Within PBEsol, the (110) surface plane of L10 CoPt (7.5 Å thin film) is found to have a mean nearest-neighbour (NN) spacing of 2.535 Å, a distance between the top and bottom atomic planes of the slab of 5.603 Å and a shortest interatomic distance of 2.520 Å.
Pb₃GeSe₄ (No. 139) was studied in rev-vdW-DF2, where its volume equals 27.7 Å³/atom.
A neutral Zn vacancy (site 4 of 4) in Zn4S3Se (P3m1) (32-atom cell) was studied in PBE (remark: doubtful: the moment doesn't fit the electron count, so bands are partly filled on this k-mesh), where its net spin magnetization integrated over the cell equals 0.898 μB and its highest spin magnetic moment among all atomic sites equals 0.128 μB.
Within HSE06@PBE, ordered K₀.₅Na₀.₅Ta₀.₅Nb₀.₅O₃ (No. 160) is found to have a calculated band gap E_g of 4.04 eV.
Pt₂Si (No. 189) was studied in PBE, where its volume equals 14.9 Å³/atom. In experiments on Pt2Si (I4/mmm), the volume is 15.49 Å³/atom (diffraction).
Ag replacing Zn (Ag_Zn) in ordered Mg₀.₇₅Zn₀.₂₅O (No. 221) (1/4 substitution) was studied in PBEsol+D3(BJ)+U (remark: doubtful: the moment doesn't fit the electron count, so bands are partly filled on this k-mesh), where its net spin magnetization integrated over the cell equals 0.645 μB and its highest spin magnetic moment among all atomic sites equals 0.221 μB.
Within MACE-MPA-0 (machine-learned potential), the neutral Cu self-interstitial (Cuᵢ) in chalcopyrite CuGaS₂ (32-atom cell, chemical potentials of the pure elements) is found to have an E_f of 1.43 eV.
Y₃Au₂ (No. 127) was studied in PBEsol, where its unit-cell parameter a equals 8.046 Å and its lattice constant c equals 3.752 Å. Measurements on it find a = 8.059, c = 3.907 Å (293 K, diffraction).
The (010) surface plane of PtPd₂Hg (No. 12) (4.4 Å thin film) was studied in vdW-DF-C09, where its vacuum work function equals 4.56 eV.
Within PBE, the (111) surface of Fe (Fm-3m) (5.9 Å film) (remark: doubtful) is found to have an electronic density of states near the Fermi level (within about 0.2 eV) of 1.644 states/eV per atom.
Within PET-MAD-S 1.6 (machine-learned potential), the (101̄1) surface plane of In₂S₃ (No. 167) (8.2 Å thin film) is found to have a surface energy σ of 0.13 J m-2.
Within PBE, a neutral Sc-site vacancy (V_Sc) (site 1 of 2) in ordered Sc₀.₈Al₀.₂N (No. 12) (30-atom cell, chemical potentials of the pure elements) is found to have an E_f of 8.80 eV.
The (101̄0) surface plane of AlN (8.1 Å thin film) was studied in r²SCAN, where its E_vac − E_VBM equals 5.86 eV. In experiments on AlN (P63mc), the ionisation energy is 9.5 eV (air-exposed epitaxial film, unchanged after sputter and anneal, synchrotron ARUPS).
The (100) surface of LaCuAl3 (I4mm) (4.3 Å film) was studied in r²SCAN, where its vacuum work function equals 4.05 eV.
Ni substituting for Ir in C15 YIr2 (Fd-3m) (1 in 16) was studied in PET-OMat-S (machine-learned potential), where its substitution energy equals 0.39 eV.
Within PBE, Ta substituting for Hf in BaHfAl4 (F-43m) (1 in 4) is found to have a unit-cell parameter a of 7.956 Å, an avg. dopant–NN distance (16 neighbors) of 3.313 Å and a change in average atomic volume of -1.127 %.
wurtzite MgS (P63mc) was studied in PET-MAD-S 1.6 (machine-learned potential), where its volume equals 22.7 Å³/atom. As measured, MgS (Fm-3m) has a volume of 17.61 Å³/atom (diffraction).
Within PBE, tetragonal TlSe is found to have a volume of 30.5 Å³/atom. When it is measured, the volume is 28.02 Å³/atom (diffraction).
Within HSE06@PBE, the (001) surface plane of scheelite-type ZrGeO₄ (10.5 Å thin film) is found to have a calculated band gap E_g of 5.76 eV.
Within PBEsol, the (001) surface plane of ThPd (No. 62) (5.8 Å thin film) is found to have a surface energy σ of 1.54 J m-2.
Within SevenNet-0+D3(BJ) (machine-learned potential), Li2TaNbO6 (R3) is found to have an alloy formation enthalpy from the R3c parent compounds LiTaO₃ and LiNbO₃ of 1.016 meV atom⁻¹.
Within PBEsol, Al₂BAs₃ (No. 156) is found to have a calculated band gap E_g of 0.39 eV.
CdHgZnTe3 (Imm2) was studied in r²SCAN, where its ΔH_f equals -0.43 eV per atom.
Within r²SCAN, a neutral Ge-on-Si antisite defect (Ge_Si) (next to 5 Si and 5 W) in W₃Ge₂Si₄ (No. 42) (27-atom simulation cell) is found to have an electronic density of states near the Fermi level (within about 0.4 eV) of 0.132 states/eV per atom.